DFT results

(110)-oriented half-Heusler LiMgAs surface, 11.0 Å thick | GLLB-SC | theoretical lowest direct bandgap: 3.015 eV
ZnPS3 [C2/m], free-standing 2D crystal, number of layers: 1 | r2SCAN+D3(BJ) | theoretical lowest direct bandgap: 3.028 eV
ilmenite-type MgSnO3 [R-3] | PBE | theoretical lowest direct bandgap: 2.981 eV
(10-10)-oriented NaSrP surface [P-62m], 20.0 Å thick | PBE0@PBE | theoretical lowest direct bandgap: 1.871 eV
(010)-oriented monoclinic HfO2 surface, 7.8 Å thick | HSE06@PBE | theoretical lowest direct bandgap: 3.362 eV; vs lab value: bulk HfO2 (monoclinic, P21/c): smallest direct gap 5.61 eV (powder, 300 K, diffuse reflectance)
(11-20)-oriented In2NP surface [P3m1], 3.9 Å thick | PBE | theoretical lowest direct bandgap: 1.609 eV
KCl, film, in (110) orientation,, roughly 9 Å in thickness, outermost K sites occupied by Rb | r²SCAN | theoretical lowest direct bandgap: 5.162 eV
In2SeS [R3m], free-standing 2D crystal, number of layers: 1 | r2SCAN+rVV10 | theoretical lowest direct bandgap: 2.267 eV
Na2Li2TeSe [R3m], (11-20) surface, 11.8 Å film | PBEsol+D3(BJ) | theoretical lowest direct bandgap: 2.236 eV
(0001)-oriented Rh2O3 surface [R-3c], 7.0 Å thick | PBE | theoretical lowest direct bandgap: 0.342 eV; vs lab value: bulk Rh2O3 (III, Pbca): band gap 1.2 eV
Cd2SeTe [P3m1], (11-20) surface, 6.7 Å film | HSE06@PBE | theoretical lowest direct bandgap: 2.431 eV
W2MoSi6 [C222] | HSE06 | theoretical lowest direct bandgap: 0.998 eV
(11-20)-oriented NaBiF4 surface [R-3m], 6.2 Å thick | PBEsol+D3(BJ) | theoretical lowest direct bandgap: 3.669 eV
Ga3PAsSb [Imm2], (100) surface, 10.1 Å film | HSEsol | theoretical lowest direct bandgap: 1.324 eV
(11-20)-oriented H2Cd2O2BrCl surface [P3m1], 7.4 Å thick | HSE06 | theoretical lowest direct bandgap: 4.223 eV
(11-20)-oriented 2H delafossite AgAlO2 surface, 4.3 Å thick | HSE06@PBE | theoretical lowest direct bandgap: 2.862 eV
(10-10)-oriented AcN surface [P6_3mc], 14.7 Å thick | r²SCAN | theoretical lowest direct bandgap: 0.631 eV
Hf2ZrSe6 [C2/m] | LDA (remark: doubtful: the gap is so narrow that the bands may be crossed or inverted) | theoretical lowest direct bandgap: 0.290 eV
(11-20)-oriented wurtzite BP surface [P6_3mc], 4.7 Å thick | HSEsol | theoretical lowest direct bandgap: 1.471 eV; vs lab value: BP (F-43m): smallest direct gap 4.25 eV (film, photo- and electroreflectance)
(11-20)-oriented YAlN2 surface [R-3m], 4.8 Å thick | HSE06 | theoretical lowest direct bandgap: 1.331 eV
SnO2 [I-4] | HSE06@PBE | theoretical lowest direct bandgap: 3.874 eV; vs lab value: SnO2 (rutile, P42/mnm): band gap 3.8 eV (powder, UV-vis-NIR diffuse reflectance)
(010)-oriented Ge2N2O surface [Cmc2_1], 11.7 Å thick | HSE06@PBE | theoretical lowest direct bandgap: 2.883 eV
ScCdInO4 [R3m] | PBE0 | theoretical lowest direct bandgap: 3.554 eV
tetragonal YOF [P4/nmm] | revTPSS | theoretical lowest direct bandgap: 5.343 eV; vs lab value: YOF (R-3m): band gap 7.2 eV (powder)